Ba3GeI2 (Fddd): theory against experiment

Volume
- calculated, r²SCAN+rVV10: 43.39 Å³/atom
- lab: 43.70 Å³/atom (diffraction)